Simulation summary

Crystal; Symmetry; System; Method; Remark; Result; measured
Sr2RuAuZn6; C2/m; -; PBEsol; -; formation energy -0.2 eV per atom; -
Li2TlAsI6; R-3; -; HSE06; -; volume 38 Å³ per atom; -
VTe2; Pa-3; -; rVV10; -; volume 26 Å³ per atom; VTe2 (C2/m): volume = 24.47 Å³/atom (diffraction)
YNbN2; P3m1; P3m1 atomic arrangement with 25% mixed pairs; HSE06; -; calculated band gap 0.0 eV; -
Rb2CdGeSe4; I-4; +1.5% shear strain between [100] and [001]; SOGGA11; -; hole mass (harmonic mean over directions) 1.538 m_e; -
Fe2Pd3Ni3; Pm; +1.5% biaxial strain in the (001) plane; PET-OMat-S (machine-learned potential); -; "energy relative to the unstrained cell 5.226 meV/atom; mean in-plane stress, positive in tension 4.182 GPa"; -
RhPdNi2Ga2; P4mm; -; PET-OMat-S (machine-learned potential); -; lowest optical phonon at the zone centre (negative if imaginary) 76.43 cm⁻¹; -
MgZrPd2; Cmmm; -; PET-MAD-S 1.6 (machine-learned potential); doubtful: it relaxed to a cell whose proportions differ from the given one's by over 8%; volume 18 Å³ per atom; -
CuVO3; Im-3; -2% biaxial strain in the (001) plane; SevenNet-l3i5 (machine-learned potential); -; "energy relative to the unstrained cell 5.009 meV/atom; mean in-plane stress, positive in tension -5.664 GPa"; -
VMnIrRh; Pmmm; +3% biaxial strain in the (001) plane; r2SCAN; doubtful; volume 14 Å³ per atom; -
Pt3Cu3Al2; Pmmm; -; PET-OMat-S (machine-learned potential); without LO-TO splitting; highest zone-center phonon frequency 317 cm⁻¹; -
Y3PtCd2; P-3m1; -; WC; -; density of states within about 0.2 eV of the Fermi level 0.623 states/eV per atom; -
Cu2SiTe3; Imm2; at a pressure of 2 GPa; WC; -; density of states within about 0.2 eV of the Fermi level 0.133 states/eV per atom; -
Mg7S3Te4; R3m; -; SevenNet-0 (machine-learned potential); -; bulk modulus 40 GPa; -
NiBiO4; I41md; -; MACE-MPA-0 (machine-learned potential); without LO-TO splitting; highest zone-center phonon frequency 638 cm⁻¹; -
Cs2CdF4; I4/mmm; in the Cs2MnF4 lattice; MACE-MPA-0 (machine-learned potential); -; "shear modulus (Hill average) 15.87 GPa; Young's modulus (Hill average) 42.27 GPa; elastic constant C11 81.92 GPa; elastic constant C12 26.03 GPa; elastic constant C13 25.74 GPa; elastic constant C33 61.20 GPa"; -
Zn3CdHgSeTe4; Pm; +1.5% uniaxial strain along [010]; HSEsol; -; calculated smallest direct gap 0.652 eV; -
AsAt3; R-3; -; LDA; doubtful; mean electron effective mass 0.26 electron masses; -
TaMo3Se8; P-6m2; -; r2SCAN+D3(BJ); -; density of states within about 0.4 eV of the Fermi level 0.195 states/eV per atom; -
YAgSi; P-62m; on the lattice of LuAgSi; r2SCAN; -; density of states within about 0.2 eV of the Fermi level 0.132 states/eV per atom; -
Pt5Cu7; Cmmm; in the Ni5Cu7 lattice; optB88-vdW; -; density of states within about 0.4 eV of the Fermi level 0.512 states/eV per atom; -
Sc4FePt; P4/mmm; -; PET-OMat-S (machine-learned potential); -; "elastic constant C44 35.30 GPa; Poisson's ratio (Hill average) 0.292; longitudinal speed of sound in a polycrystal 4.247 km/s; transverse speed of sound in a polycrystal 2.300 km/s; elastic Debye temperature 282.1 K"; -
Pd3CoPtNi7; Pmm2; -; EAM (force field); -; "shear modulus (Hill average) 57.86 GPa; Young's modulus (Hill average) 155.7 GPa; Poisson's ratio (Hill average) 0.346; longitudinal speed of sound in a polycrystal 4.709 km/s; transverse speed of sound in a polycrystal 2.287 km/s; elastic Debye temperature 331.3 K"; -
BaNiSe2O8; R-3; -; MS0; doubtful; hole mass (harmonic mean over directions) 3.027 m_e; -